Compound  Space group  System  Method  Result  measured
Cd2SnTe3  Ama2, No. 40  -  DFT (PBEsol)  density 7.130 g/cm3; nearest-neighbor distance averaged over all atoms 3.010 Å; cell parameter a 6.047 Å; b-axis length 18.25 Å; lattice parameter c 6.133 Å; mean distance d_avg of the 4 nearest atoms from the Sn site 3.039 Å  -
AlHfNi6  P-6m2, No. 187  -  r2SCAN meta-GGA  density 9.771 g/cm3; nearest-neighbor distance averaged over all atoms 2.494 Å; cell parameter a 5.151 Å; lattice parameter c 4.125 Å; mean distance d_avg of the 12 nearest atoms from the Ni site 2.554 Å  -
spinel cadmium indate  -  (110) plane strained biaxially by +1%  r2SCAN meta-GGA  density 6.855 g/cm3; nearest-neighbor distance averaged over all atoms 2.193 Å; shortest O nearest-neighbour distance 2.187 Å; maximum first-shell bond length around oxygen 2.215 Å; ε⊥ (normal to the (110) plane) -0.969 %  unstrained CdIn2O4 (spinel, Fd-3m): density = 6.92 g/cm³ (powder)
Ge3S2Se2Te2  P3m1, No. 156  -  r2SCAN+rVV10  density 5.518 g/cm3; nearest-neighbor distance averaged over all atoms 2.586 Å; cell parameter a 3.528 Å; lattice parameter c 19.41 Å; mean distance d_avg of the 6 nearest atoms from the Ge site 2.648 Å  -
SSc2Se3Sn  Cm, No. 8  -  r2SCAN meta-GGA  density 4.367 g/cm3; nearest-neighbor distance averaged over all atoms 2.662 Å; cell parameter a 15.43 Å; b-axis length 3.900 Å; lattice parameter c 6.679 Å; lattice parameter β (conventional cell) 115.4 deg  -
β-beryllium nitride  -  -  r2SCAN meta-GGA  density 2.698 g/cm3; nearest-neighbor distance averaged over all atoms 1.685 Å; cell parameter a 2.836 Å; lattice parameter c 9.728 Å; d_avg (Be site to first-shell neighbours) 1.735 Å  density = 2.71 g/cm³ (β, hexagonal, theoretical (X-ray) density), a = 2.841, c = 9.693 Å (diffraction)
Ba2Ru4Ge2AsP  Amm2  -  r2SCAN meta-GGA  density 7.384 g/cm3; nearest-neighbor distance averaged over all atoms 2.559 Å; cell parameter a 5.992 Å; b-axis length 5.987 Å; lattice parameter c 11.66 Å; average bond length from Ba to its 22 closest atoms 3.719 Å  -
HfPt2Zr3  P4mm, No. 99  -  r2SCAN meta-GGA  density 11.79 g/cm3; nearest-neighbor distance averaged over all atoms 2.881 Å; cell parameter a 3.355 Å; lattice parameter c 10.54 Å; mean distance d_avg of the 12 nearest atoms from the Pt site 3.043 Å  -
Sb3AsO4F4  P1  -  r2SCAN+D3(BJ)  density 4.727 g/cm3; cell parameter a 5.277 Å; b-axis length 6.457 Å  -
CuS4SbTl2  I-42m, No. 121  -  r2SCAN meta-GGA  density 5.401 g/cm3; nearest-neighbor distance averaged over all atoms 2.518 Å; cell parameter a 5.436 Å; lattice parameter c 15.03 Å; mean distance d_avg of the 4 nearest atoms from the Tl site 3.080 Å  -
Ag4InO8Y3  R-3m, No. 166  -  DFT (PBEsol)  density 6.174 g/cm3; nearest-neighbor distance averaged over all atoms 2.087 Å; cell parameter a 6.888 Å; lattice parameter c 18.48 Å; d_avg (O site to first-shell neighbours) 2.039 Å  -
Ge2HfPt2  I4/mmm, No. 139  -  r2SCAN meta-GGA  density 13.72 g/cm3; nearest-neighbor distance averaged over all atoms 2.550 Å; cell parameter a 4.168 Å; lattice parameter c 9.943 Å; mean distance d_avg of the 4 nearest atoms from the Pt site 2.470 Å  -
Al4As3InN2  R3m, No. 160  -  DFT (PBEsol)  density 4.278 g/cm3; nearest-neighbor distance averaged over all atoms 2.145 Å; cell parameter a 3.725 Å; lattice parameter c 46.09 Å; mean distance d_avg of the 4 nearest atoms from the As site 2.403 Å  -
Y2GeSi2  Immm  -  r2SCAN meta-GGA  density 4.909 g/cm3; nearest-neighbor distance averaged over all atoms 2.695 Å; cell parameter a 4.022 Å; b-axis length 6.142 Å; lattice parameter c 8.398 Å  -
As9LiNa2  C2/m, No. 12  -  DFT (PBEsol)  density 4.760 g/cm3; nearest-neighbor distance averaged over all atoms 2.558 Å; cell parameter a 5.950 Å; b-axis length 17.07 Å; lattice parameter c 5.791 Å; lattice parameter β (conventional cell) 120.4 deg  -
GaRhV2  P4/mmm, No. 123  -  r2SCAN meta-GGA  density 8.464 g/cm3; nearest-neighbor distance averaged over all atoms 2.566 Å; cell parameter a 3.630 Å; lattice parameter c 4.088 Å; mean distance d_avg of the 12 nearest atoms from the Rh site 2.678 Å  -
ScBrCl2  P1  -  r2SCAN+D3(BJ)  density 2.962 g/cm3; nearest-neighbor distance averaged over all atoms 2.526 Å; cell parameter a 6.426 Å; b-axis length 6.446 Å; lattice parameter c 7.024 Å; average bond length from Br to its 2 closest atoms 2.637 Å  -
O8Sb2Sr3  R-3m, No. 166  -  r2SCAN meta-GGA  density 5.139 g/cm3; nearest-neighbor distance averaged over all atoms 2.003 Å; cell parameter a 5.928 Å; lattice parameter c 20.21 Å; mean distance d_avg of the 4 nearest atoms from the Sb site 1.873 Å  -
Ge3Nb4SiTa4  Amm2, No. 38  -  DFT (PBEsol)  density 11.04 g/cm3; nearest-neighbor distance averaged over all atoms 2.637 Å; cell parameter a 5.328 Å; b-axis length 5.329 Å; lattice parameter c 14.21 Å; mean distance d_avg of the 5 nearest atoms from the Nb site 2.695 Å  -
calcium pyroantimonate  P-1, No. 2  -  r2SCAN meta-GGA  density 4.408 g/cm3; nearest-neighbor distance averaged over all atoms 1.961 Å; cell parameter a 6.915 Å; b-axis length 7.314 Å; lattice parameter c 7.363 Å; d_avg (Sb site to first-shell neighbours) 1.920 Å  -
Ga3Al3P4As2  Pmm2  -  r2SCAN meta-GGA  density 3.685 g/cm3; nearest-neighbor distance averaged over all atoms 2.380 Å; cell parameter a 3.913 Å; b-axis length 11.74 Å; lattice parameter c 5.530 Å; mean distance d_avg of the 4 nearest atoms from the As site 2.442 Å  -
Ti3Mo3AgCu  R3  -  r2SCAN meta-GGA  density 8.073 g/cm3; nearest-neighbor distance averaged over all atoms 2.527 Å; cell parameter a 7.012 Å; lattice parameter c 8.736 Å; mean distance d_avg of the 12 nearest atoms from the Ag site 2.801 Å  -
Ta2VCN2  Pm  -  r2SCAN meta-GGA  density 11.53 g/cm3; nearest-neighbor distance averaged over all atoms 2.059 Å; cell parameter a 5.090 Å; b-axis length 2.845 Å; lattice parameter c 5.169 Å; lattice parameter β (conventional cell) 119.4 deg  -
CdHf3N4  Pm-3m, No. 221  -  r2SCAN meta-GGA  density 12.29 g/cm3; nearest-neighbor distance averaged over all atoms 2.282 Å; cell parameter a 4.564 Å; mean distance d_avg of the 6 nearest atoms from the Cd site 2.282 Å  -